Relaxed structures from a DFT study of interstitial Ta in ZrSiO4 (I41/amd)

They can include metastable forms and reference structures, such as a clean host or a free molecule. Learned potentials proposed many of the starting structures, and made any amorphous part.

A periodic cell (O64Si16TaZr16, charge +3), relaxed in DD-RSH-CAM with forces of up to 0.28 eV/Å left:
97
Lattice="6.6226 -6.6226 5.988 6.6226 6.6226 5.988 -6.6226 -6.6226 5.988" pbc="T T T"
Ta 1.791 0.052 1.931
O -1.296 -1.764 2.673
O 1.093 -1.648 2.692
Si -0.141 -1.69 3.784
Zr 3.484 1.756 3.814
O 3.152 -0.46 3.974
O 3.365 -2.889 4.163
O -0.029 -2.886 4.835
O -0.072 -0.43 4.787
Zr 0.043 -4.983 5.216
Si 3.258 -1.626 5.177
O -2.118 -4.849 5.527
O 2.13 1.638 5.59
O 2.112 -4.971 5.659
O 4.521 -5.013 5.655
O 4.548 1.644 5.653
O -4.61 -5.254 6.229
O 4.491 -1.557 6.23
O 2.068 -1.641 6.268
Si 3.311 -4.964 6.743
Si -3.11 -4.853 6.746
Zr 6.599 -1.633 6.723
Si 3.305 1.643 6.702
Zr 6.465 4.83 6.67
Zr -0.016 -1.664 6.755
O 0.003 -6.175 7.137
O 6.469 -3.755 7.1
O 6.665 0.429 7.138
O 6.668 2.834 7.132
O -0.003 -3.767 7.156
O 6.456 -6.234 7.301
O 3.338 -6.162 7.828
O -2.887 -6.122 7.764
O 3.329 -3.74 7.797
O 3.305 0.445 7.783
O 3.309 2.855 7.771
O -3.167 -3.718 7.862
Zr -3.056 -8.523 8.222
Zr 3.28 -8.266 8.242
Si 0.04 -4.974 8.221
Si 6.423 -4.854 8.234
Zr 3.297 -1.659 8.205
Si 6.67 1.626 8.214
O -1.095 -8.308 8.649
O 5.39 -1.677 8.646
O 7.811 -1.699 8.633
O 1.263 -8.273 8.653
O -1.207 -1.64 8.665
O 1.213 -1.645 8.651
O 7.823 -5.035 9.111
O 1.242 -4.982 9.298
O 5.445 1.639 9.252
O 7.854 1.644 9.31
O -1.131 -4.959 9.353
O 5.37 -4.859 9.398
Zr 3.405 1.656 9.592
Si 0.086 -8.3 9.742
Si 6.61 -1.68 9.719
Si 0.008 -1.645 9.727
Zr 9.933 1.611 9.741
Zr 3.289 -4.964 9.759
O 9.912 -0.446 10.147
O 3.239 -9.537 10.167
O 3.313 -7.091 10.155
O 9.916 -2.858 10.167
O 3.233 -2.845 10.18
O 3.324 -0.404 10.176
O 0.052 -9.511 10.806
O 0.043 -7.085 10.8
O 0.002 -2.873 10.799
O 6.673 -2.9 10.793
O 6.615 -0.464 10.791
O 0.001 -0.468 10.856
Zr -0.07 -11.58 11.2
Si 3.295 -8.306 11.226
Zr 0.062 -5.009 11.221
Si 3.333 -1.627 11.231
Si 9.893 -1.639 11.219
Zr 6.595 -4.967 11.32
O 2.119 -5.011 11.643
O 4.538 -5 11.685
O 2.094 -8.318 12.313
O 4.514 -8.298 12.295
O 4.578 -1.75 12.264
O 11.103 -1.668 12.283
O 8.711 -1.63 12.302
O 2.159 -1.536 12.412
Si 3.318 -5.051 12.722
Zr 6.67 -1.658 12.7
O 6.669 -6.173 13.169
O 6.681 -3.774 13.175
O 3.31 -6.235 13.803
O 3.299 -3.87 13.813
Zr 3.301 -8.26 14.216
Si 6.681 -4.978 14.263
O 5.443 -4.973 15.312
O 7.865 -4.986 15.391

A periodic cell (O64Si16TaZr16, charge +4, atomic moments summing to 0.8 μB), relaxed in r2SCAN with forces of up to 0.34 eV/Å left:
97
Lattice="6.6226 -6.6226 5.988 6.6226 6.6226 5.988 -6.6226 -6.6226 5.988" pbc="T T T"
O -1.209 -1.696 2.695
O 1.22 -1.706 2.71
Si -0.003 -1.703 3.787
Zr 3.017 1.375 3.772
O 3.331 -2.909 4.159
O 3.293 -0.537 4.185
O 0.013 -0.445 4.822
O -0.02 -2.894 4.916
Zr 0.018 -5.04 5.113
Si 3.297 -1.746 5.265
O 4.534 1.848 5.466
O -2.031 -4.974 5.692
O 4.524 -4.974 5.664
O 2.06 -4.876 5.68
O -4.501 -4.848 5.709
O 2.082 1.607 5.681
O 2.071 -1.706 6.316
O 4.523 -1.695 6.31
Si -3.262 -4.96 6.739
Si 3.301 -4.942 6.736
Zr 6.576 -1.716 6.725
Zr 0.014 -1.584 6.703
Si 3.371 1.721 6.685
Zr 6.629 4.997 6.843
O 0.138 -6.175 7.018
O 6.616 2.852 7.083
O 6.615 -6.196 7.202
O 6.575 -3.758 7.152
O 6.637 0.41 7.17
O -0.255 -3.655 7.7
O 3.449 0.471 7.72
O -3.412 -6.193 7.797
O 3.303 -6.176 7.794
O 3.283 -3.732 7.824
O 3.341 2.918 7.772
O -3.102 -3.753 7.908
Zr -3.305 -8.308 8.209
Si 0.159 -5.168 8.223
Si 6.538 -4.962 8.226
Zr 3.342 -1.622 8.223
Si 6.629 1.675 8.207
Zr 3.309 -8.251 8.256
O -1.217 -8.253 8.637
O 5.389 -1.692 8.641
O 7.807 -1.727 8.636
O 1.23 -1.485 8.598
O 1.218 -8.262 8.656
O -1.272 -1.516 8.799
O -1.149 -5.359 9.252
O 5.362 -4.967 9.317
O 7.739 -4.904 9.312
O 5.417 1.681 9.28
O 7.856 1.679 9.266
O 1.272 -5.127 9.363
Ta -1.586 -3.454 9.376
Si -0.004 -8.314 9.714
Zr 3.345 -4.943 9.725
Si 6.588 -1.702 9.719
Si 0.134 -1.447 9.733
Zr 3.327 1.688 9.708
Zr 9.96 1.701 9.743
O 3.269 -2.84 10.137
O 3.29 -0.394 10.149
O 9.818 -0.372 10.14
O 3.333 -9.486 10.157
O 3.34 -7.038 10.169
O 9.961 -2.78 10.153
O -0.077 -2.905 10.565
O 6.621 -0.46 10.743
O -0.013 -9.525 10.787
O -0.007 -7.128 10.843
O 6.608 -2.894 10.814
O 0.11 -0.412 10.913
Si 3.331 -8.266 11.223
Si 3.291 -1.625 11.217
Zr 0.016 -11.559 11.254
Zr 0.135 -5.149 11.321
Zr 6.575 -4.96 11.254
Si 9.909 -1.524 11.264
O 4.543 -4.923 11.647
O 2.118 -4.913 11.672
O 2.078 -8.258 12.284
O 2.061 -1.699 12.291
O 8.703 -1.651 12.306
O 4.516 -1.616 12.289
O 11.186 -1.594 12.254
O 4.512 -8.256 12.357
Si 3.349 -4.888 12.718
Zr 6.612 -1.694 12.703
O 6.577 -6.182 13.148
O 6.631 -3.753 13.159
O 3.31 -6.113 13.776
O 3.364 -3.71 13.805
Zr 3.135 -8.067 14.133
Si 6.638 -4.965 14.238
O 5.427 -5.008 15.316
O 7.872 -4.995 15.289

A periodic cell (O64Si16TaZr16, charge +4, atomic moments summing to 0.8 μB), relaxed in r2SCAN with forces of up to 0.32 eV/Å left:
97
Lattice="6.6226 -6.6226 5.988 6.6226 6.6226 5.988 -6.6226 -6.6226 5.988" pbc="T T T"
O 1.214 -1.447 2.571
O -1.227 -1.756 2.682
Si 0.006 -1.607 3.74
Zr 3.383 1.669 3.777
O 3.334 -0.455 4.111
O 3.332 -2.889 4.183
O 0.119 -2.846 4.77
O -0.008 -0.376 4.787
Zr 0.03 -4.951 5.214
Si 3.324 -1.636 5.244
O 4.461 -4.974 5.625
O -2.068 -4.857 5.555
O 2.074 1.636 5.563
O 2.064 -4.979 5.68
O 4.522 1.67 5.657
O -4.561 -5.044 5.902
O 2.104 -1.634 6.309
O 4.551 -1.628 6.298
Si -3.103 -4.833 6.734
Zr 6.647 -1.622 6.742
Si 3.264 1.653 6.693
Zr 6.342 4.673 6.707
Si 3.275 -4.971 6.753
Zr 0.032 -1.64 6.759
Ta -5.11 -6.553 7.091
O -0.04 -6.163 7.139
O 6.463 -3.695 7.104
O 6.623 0.395 7.15
O 6.231 -6.116 7.215
O -0.028 -3.717 7.166
O 6.686 2.773 7.156
O -3.172 -6.239 7.669
O 3.336 -6.184 7.83
O 3.327 -3.749 7.811
O 3.271 0.447 7.785
O 3.26 2.876 7.769
O -3.14 -3.737 7.869
Si 0.002 -4.952 8.218
Si 6.422 -4.808 8.244
Zr 3.339 -1.658 8.211
Si 6.627 1.571 8.241
Zr -3.1 -8.455 8.322
Zr 3.282 -8.272 8.258
O 7.857 -1.684 8.643
O -1.146 -8.279 8.679
O 1.257 -8.226 8.65
O 5.413 -1.663 8.672
O 1.262 -1.626 8.695
O -1.185 -1.518 8.747
O 7.934 -5.222 8.767
O -1.215 -5.013 9.307
O 1.214 -4.959 9.296
O 5.394 1.648 9.265
O 7.832 1.608 9.316
O 5.414 -4.829 9.449
Zr 3.342 1.662 9.624
Si 0.079 -8.241 9.737
Si 6.647 -1.666 9.731
Zr 9.873 1.609 9.743
Zr 3.273 -4.978 9.752
Si 0.066 -1.596 9.781
O 3.316 -2.886 10.148
O 3.268 -9.528 10.164
O 3.352 -7.073 10.167
O 9.883 -2.896 10.151
O 3.373 -0.403 10.201
O 9.895 -0.445 10.157
O 0.054 -9.472 10.782
O 0.043 -7.047 10.808
O -0.049 -2.885 10.786
O 6.714 -2.907 10.787
O 6.616 -0.443 10.803
O 0.192 -0.433 11.001
Zr -0.182 -11.455 11.134
Si 3.342 -8.299 11.238
Zr 0.007 -5.014 11.202
Si 3.443 -1.68 11.191
Si 9.843 -1.671 11.202
Zr 6.55 -4.949 11.354
O 2.073 -4.981 11.641
O 4.507 -4.968 11.713
O 2.127 -8.321 12.318
O 4.573 -8.3 12.307
O 4.595 -1.771 12.315
O 11.052 -1.675 12.283
O 2.186 -1.629 12.301
O 8.681 -1.636 12.308
Si 3.265 -5.001 12.736
Zr 6.668 -1.63 12.712
O 6.648 -6.172 13.175
O 6.647 -3.734 13.189
O 3.275 -6.201 13.815
O 3.239 -3.783 13.819
Zr 3.345 -8.248 14.232
Si 6.643 -4.961 14.248
O 5.377 -4.953 15.284
O 7.819 -4.974 15.373
